Simulation summary

With PET-OMat-S (machine-learned potential), we obtain for calcium ferrite-type CaAl2O4 in Pnma (-1.5% biaxial strain in the (001) plane) a volume per atom of 9.5 A^3/atom. When unstrained CaAl2O4 (P21/c) is measured, the volume is 12.73 Å³/atom (diffraction).
With PET-OMat-S (machine-learned potential), we obtain for the Ti-Ni compound Ti7Ni6 in R-3m, no. 166 a volume per atom of 13.7 A^3/atom.
Calculations on ScHf5N4 in C2/m with DFT (PBEsol) yield a volume per atom of 13.6 A^3/atom.
Calculations on Rb2LiCrH6 (rubidium lithium chromium hydride) in P-3m1, no. 164 with MS2 yield a volume per atom of 15.2 A^3/atom.
Calculations on MnCoZn2 in P4/mmm with HSE06 hybrid DFT (remark: doubtful) yield a volume per atom of 13.9 A^3/atom.
Calculations on ScRhPb in Pnma with r2SCAN+SOC yield a volume per atom of 20.3 A^3/atom.
Calculations on Pb5Hf3Ti2O15 (lead hafnium titanium oxide) in R3m, no. 160 (at 5 gigapascals) with r2SCAN meta-GGA yield a volume per atom of 13.1 A^3/atom.
With r2SCAN meta-GGA, we obtain for WTi2VO8 in P2/m a volume per atom of 10.7 A^3/atom.